rhombohedral B<sub>21</sub>O<sub>24</sub>N<sub>5</sub> (R32) | r²SCAN, at 300 K with vibrations | vibrationally corrected r²SCAN volume at 300 K 17.09 Å3/atom
ScHfInN (P-6m2) | r²SCAN, at 300 K with vibrations | vibrationally corrected r²SCAN volume at 300 K 17.07 Å3/atom
rhombohedral calcium zirconium borate (CaZr(BO<sub>3</sub>)<sub>2</sub>) (R-3) | r²SCAN, at 300 K with vibrations | vibrationally corrected r²SCAN volume at 300 K 11.46 Å3/atom
orthorhombic LiZn<sub>3</sub> (Pnma) | r²SCAN, at 300 K with vibrations | vibrationally corrected r²SCAN volume at 300 K 14.39 Å3/atom
orthorhombic W<sub>4</sub>Al<sub>3</sub>B<sub>4</sub> (Immm) | r²SCAN+rVV10, at 300 K with vibrations | vibrationally corrected r²SCAN volume at 300 K 11.37 Å3/atom
hexagonal Hf<sub>8</sub>Ti<sub>3</sub>Ta<sub>5</sub>Al<sub>12</sub> (P6mm) | r²SCAN, at 300 K with vibrations | vibrationally corrected r²SCAN volume at 300 K 17.79 Å3/atom
tetragonal Al<sub>8</sub>Si<sub>15</sub>As<sub>9</sub> (P-4m2) | r²SCAN, at 300 K with vibrations | vibrationally corrected r²SCAN volume at 300 K 21.64 Å3/atom
Na5Sr6Mg7 (P-3m1) | r²SCAN, at 300 K with vibrations | vibrationally corrected r²SCAN volume at 300 K 36.51 Å3/atom
La3Au3As4 (I-43d) | r²SCAN, at 300 K with vibrations | vibrationally corrected r²SCAN volume at 300 K 24.11 Å3/atom
BaLaGaO4 (P212121) | r²SCAN, at 300 K with vibrations | vibrationally corrected r²SCAN volume at 300 K 15.55 Å3/atom [measured: volume 15.42 Å³/atom (diffraction)]
cubic terbium dodecaboride (TbB<sub>12</sub>) (Fm-3m) | r²SCAN, at 300 K with vibrations | vibrationally corrected r²SCAN volume at 300 K 8.21 Å3/atom
B11 TiCu | r²SCAN, at 300 K with vibrations | vibrationally corrected r²SCAN volume at 300 K 14.25 Å3/atom [measured: volume 14.22 Å³/atom (diffraction)]
Y5Si2B8 (P4/mbm) | r²SCAN, at 300 K with vibrations | vibrationally corrected r²SCAN volume at 300 K 14.34 Å3/atom
α-selenium(IV) oxide | r²SCAN+rVV10, at 300 K with vibrations | vibrationally corrected r²SCAN volume at 300 K 14.89 Å3/atom [measured: volume 14.58 Å³/atom (139 K, diffraction)]
tetragonal BaLa<sub>2</sub>O<sub>2</sub>F<sub>4</sub> (I4/mmm) | r²SCAN, at 300 K with vibrations | vibrationally corrected r²SCAN volume at 300 K 17.46 Å3/atom
Pb2Sb2O7 (Ima2) | r²SCAN, at 300 K with vibrations | vibrationally corrected r²SCAN volume at 300 K 14.21 Å3/atom [measured: volume 13.93 Å³/atom (diffraction)]